Computed values

When PtRu (P4/nmm) is calculated with HSE06, the lowest zone-centre optic mode frequency (negative when imaginary) is 95.25 1/cm.
We ran HISS on nickel monosilicide (Immm) (remark: doubtful: it relaxed to a cell whose proportions differ from the given one's by over 8%; without LO-TO splitting) and found that its highest optical phonon frequency at Γ is 507 1/cm. As measured, NiSi (Pnma) has a highest zone-centre phonon of 398 cm⁻¹ (film, Raman scattering at room temperature).
When Mo₂VTi₂ (R3̄m) is calculated with MACE-MPA-0 (machine-learned potential), the formation energy per atom is -0.07 eV/atom.
We ran PBEsol+D3 on ZnAgAsO₄ (I4̄) (+1.5% equibiaxial strain in (001)) and found that its calculated minimum direct energy gap is 1.554 eV.
When C₂GeSi₇ (Imm2) is calculated with PBEsol, the lowest zone-centre optic mode frequency (negative when imaginary) is 94.23 1/cm.
When AgHfSc₄ (P4/mmm) is calculated with vdW-DF2, the calculated band gap is 0.00 eV.
When CaNiZn4 (P-6m2) is calculated with HSE06, the electronic density of states near the Fermi level (within about 0.2 eV) is 0.353 states/eV per atom.
We ran r2SCAN on Ag2MgSiO4 (I-42m) and found that its average electron effective mass is 0.37 m0.
When PdCu₂Mg₆ (P3̄m1) is calculated with MACE-MPA-0 (machine-learned potential), the lowest zone-centre optic mode frequency (negative when imaginary) is 44.91 1/cm.
We ran rev-vdW-DF2 on AuBaSi₂Ge (I4mm) (remark: doubtful: it includes the strain energy of another functional's geometry) and found that its formation energy per atom is -0.38 eV/atom.
When VHf₃C₄ (I4/mmm) is calculated with HSE06, the electronic density of states near the Fermi level (within about 0.2 eV) is 0.239 states/eV per atom.
We ran HSE06 on GaAlPSb (Pmm2) (+2% biaxial strain in the (010) plane) and found that its calculated band gap is 0.64 eV.
When ScLuCsF₇ (Amm2) is calculated with TPSS (remark: doubtful: it includes the strain energy of another functional's geometry), the formation energy per atom is -3.79 eV/atom.
When Hg₄STe₃ (P3m1) is calculated with HSE06, the formation energy per atom is -0.22 eV/atom.
When Zr₂CO (R3̄m) (-0.5% axial strain in the [0001] direction) is calculated with PBEsol, the electronic density of states near the Fermi level (within about 0.2 eV) is 0.295 states/eV per atom, the average Fermi velocity is 6.929 10⁵ m/s, the unscreened plasma energy averaged over polarisation directions is 6.067 eV, the unscreened plasma energy in the basal plane is 6.839 eV, the free-carrier plasma energy in the c direction is 4.109 eV and the orientationally averaged ρλ figure of merit is 11.04 10⁻¹⁶ Ω m².
When Cd4MgS5 (R3m) is calculated with PBEsol, the C13 is 42.82 GPa, the C33 is 94.99 GPa, the C44 is 15.32 GPa, the ν_H is 0.367, the longitudinal sound velocity v_l (polycrystalline) is 4.400 km/s and the v_t (polycrystal) is 2.018 km/s.
When indium orthotantalate (C2/m) is calculated with GW (G₀W₀@r²SCAN), the calculated band gap is 5.14 eV.
When nickel monoxide (R3̄m) (under uniaxial strain of -2.25% in the [112̄0] direction, other dimensions fixed) is calculated with rigid-ion Morse (force field), the Γ-point frequency of the computational cell's topmost phonon branch is 744.3 1/cm, the energy relative to the unstrained structure is 5.378 meV per atom and the uniaxial stress (tension positive) is -8.541 GPa.
When Pt₄Ru₂Sc₃Zr₃ (I4/mmm) is calculated with MACE-MPA-0 (machine-learned potential), the isotropic shear modulus μ (Hill approximation) is 40.01 GPa, the Young's modulus E in the Hill approximation is 110.3 GPa, the Γ-point frequency of the computational cell's topmost phonon branch is 232.8 1/cm, the formation energy referenced to the P4/mmm phases of Sc₃RuPt₂ and Zr₃RuPt₂ is -12.23 meV per atom, the ν_H is 0.379 and the longitudinal sound velocity v_l (polycrystalline) is 4.386 km/s.
When PbSrSb₂O₄Cl₂ (Amm2) is calculated with r2SCAN, the average electron effective mass is 0.62 m0.
We ran LDA on Ag2AsS3 (Imm2) (-4.5% biaxial strain in the (100) plane) and found that its average volume per atom is 19.6 A^3/atom.
We ran PET-OMAD-S (machine-learned potential) on Cu₄In₃YO₈ (R3̄m) and found that its C44 is 15.28 GPa, its Γ-point frequency of the computational cell's topmost phonon branch is 662.9 1/cm, its formation energy referenced to the R3̄m phases of YCuO₂ and InCuO₂ is 21.15 meV per atom, its ν_H is 0.380, its longitudinal sound velocity v_l (polycrystalline) is 5.343 km/s and its v_t (polycrystal) is 2.348 km/s.
We ran WC on palladium monogermanide (R3̄m) and found that its calculated band gap is 0.00 eV.
When SnSrNa₂Br₆ (R3) is calculated with PBEsol, the average electron effective mass is 1.20 m0.